Simulation summary

- gamma-Si3N4: DFT (LDA) calculated band gap 3.26 eV [expt.: band gap 5.05 eV (γ, spinel)]
- calcite-type ScBO3: DFT (PBE) elastic constant C33 196.1 GPa, elastic constant C44 72.95 GPa, Poisson's ratio (Hill average) 0.288, longitudinal speed of sound in a polycrystal 8.870 km/s, transverse speed of sound in a polycrystal 4.837 km/s, elastic Debye temperature 739.2 K
- AlNbC2 (space group No. 156): DFT (PBE) density of states within about 0.4 eV of the Fermi level 0.162 states/eV per atom
- CdZnSSe (space group No. 156), under biaxial strain of +0.75% in the (0001) plane: PBEsol+D3 calculated smallest direct gap 0.690 eV [expt.: Cd0.5Zn0.5S0.5Se0.5 (wurtzite, P63mc): band gap 2.45 eV (film, 300 K, optical transmission)]